Computed values

Q: What does DFT-r2SCAN give for LaAuSbBi in No. 25?
A: The density of states within about 0.4 eV of the Fermi level is 0.327 states/eV per atom.

Task: estimate the BEEF-vdW result for Sc4Os3Ru3Co2 in No. 166 (m/n superlattice, m = 2, n = 2) (remark: doubtful: it includes the strain energy of another functional's geometry).
Answer: formation energy -0.35 eV/atom

Q: What does DFT-r2SCAN give for Ba2AgAuIn in No. 47 (m/n superlattice, m = 1, n = 1)?
A: The volume is 31.2 Å³/atom.

When GaN (P63mc) is measured, the electron mass is 0.2 m_e (wurtzite).
Task: estimate the vdW-DF-cx result for GaN.
Answer: electron effective mass 0.15 m_e

Q: What does DFT-PBEsol give for Mn2Fe4SiGe in No. 123 (m/n superlattice, m = 2, n = 2)?
A: The computed band gap is 0.00 eV.

Q: What does PET-MAD-S 1.6 (machine-learned potential) give for Mg3ZnSe4 in No. 215?
A: The shear modulus (Hill average) is 20.16 GPa, the Young's modulus (Hill average) is 53.41 GPa, the elastic constant C11 is 66.80 GPa, the elastic constant C12 is 42.78 GPa, the elastic constant C44 is 28.52 GPa and the highest zone-centre vibration of the computed cell is 312.1 cm⁻¹.

Q: What does AM05 give for Ti4SnSb in No. 187 (m/n superlattice, m = 1, n = 1)?
A: The density of states within about 0.4 eV of the Fermi level is 1.090 states/eV per atom.

Task: estimate the PET-OMat-S (machine-learned potential) result for TiCo2CuGa2 in No. 38.
Answer: bulk modulus 136 GPa